According to r2SCAN, the (10-3) surface of MgTiGe3O9 (P-1) has a specific surface energy of 1.00 J/m².
At the HSE06 level, wolframite-type GaTaO4 (P2/c, No. 13) shows a computed direct band gap of 5.35 eV and a computed E_g (with SOC) of 5.15 eV. As measured, it has a band gap of 4.61 eV (powder, diffuse reflectance).
At the r2SCAN level, the (112) Li4Cu2Zn7Al4Se16 surface (I-42m, No. 121) (remark: may be polar) shows a specific surface energy of 0.56 J/m².
According to HSE06, Ca3SnO (R-3m) has a formation energy of -1.66 eV/atom.
According to r2SCAN, Ta29AsN50 (Amm2) has a ρ_calc of 9.82 g/cm³, an energy above the lowest-energy combination of other phases of 38 meV atom⁻¹ and a cohesive energy of 7.11 eV/atom.
At the r2SCAN level, Cu3Ru4O12 (Im-3) shows a maximum local magnetic moment of 1.13 Bohr magnetons, a spontaneous magnetization of 0.41 T, a magnitude of the spin polarisation P at the Fermi energy of 97 % and a magnetic energy difference ΔE = E_other − E_FM (lowest-energy other order) of 28 meV per magnetic atom.
According to HSE06, La2SiO5 (P21/c) has a formation energy of -3.46 eV/atom.
According to r2SCAN+rVV10, BeTh4Zr2Cl12 (P-1, No. 2) has a total magnetic moment per atom of 0.00 μ_B/atom.
According to r2SCAN, AlMo(PO4)3 (P21/c) has a ρ_calc of 3.22 g/cm³, an energy above the lowest-energy combination of other phases of 13 meV atom⁻¹ and a cohesive energy of 5.57 eV/atom.
At the r2SCAN level, YZr12C8O8 (R-3m, No. 166) shows a bulk modulus B of 137 GPa.
At the r2SCAN+rVV10 level, the (100) Cs2ZrO3 surface (Cmcm, No. 63) shows a valence band maximum below the vacuum level of 3.68 eV.
According to r2SCAN+U, the (11-1) Ti2WO6 surface (P-31m, No. 162) has a cation-site H2O adsorption energy of -1.67 eV, a cation-site NH3 adsorption energy of -1.88 eV and a ΔΔE_ads(H2O − NH3) at a metal/metalloid ion site of 0.21 eV.
According to r2SCAN, baddeleyite-type TiO2 (P2_1/c, No. 14) has a ρ_calc of 4.57 g/cm³, an energy above the lowest-energy combination of other phases of 41 meV atom⁻¹ and a cohesive energy of 6.74 eV/atom. As measured, it has a density of 4.72 g/cm³ (akaogiite). As measured, TiO2 (rutile, P42/mnm) has a cohesive energy of 6.63 eV per atom.
According to r2SCAN, La3As2Se (Immm, No. 71) has a G of 42 GPa and a Young's modulus E of 106 GPa.
According to r2SCAN, Ca4ReN4 (P-1, No. 2) has a bulk modulus B of 93 GPa.
At the r2SCAN level, Ni3Hg2Ga2 (I4/mmm, No. 139) shows a total magnetic moment per atom of 0.00 μ_B/atom.
According to r2SCAN, Ni3Ir (Pm-3m) has a formation energy of 0.04 eV/atom.
At the r2SCAN+rVV10 level, Na4O(OH)2 (I4/mmm, No. 139) shows a G of 12 GPa and a Young's modulus E of 29 GPa.
According to r2SCAN, Li3Ag9Te2 (P-3, No. 147) has a total magnetic moment per atom of 0.00 μ_B/atom.
According to r2SCAN, Al2Cr3O12 (P2_1/c, No. 14) has a formation energy of -2.21 eV/atom.
At the r2SCAN+rVV10 level, Cs2GaBTe5 (P-1, No. 2) shows a total magnetic moment per atom of 0.00 μ_B/atom.
At the r2SCAN level, Ba2ZrO3 (Immm, No. 71) shows an elongation of the equilibrium morphology of 1.34, a particle flatness (Wulff model) of 1.27, a surface area fraction of the dominant form on the equilibrium crystal shape of 43 %, a Wulff-averaged surface energy of 0.65 J/m², a 5 nm particle formation energy of -2.766 eV/atom and a sphericity of the equilibrium crystal shape of 0.85.
At the HSE06 level, V2S3 (P21/m) shows a computed direct band gap of 1.24 eV.
According to r2SCAN, Tm3Bi13O24 (P1, No. 1) has a mean atomic volume of 15.9 Å^3/atom.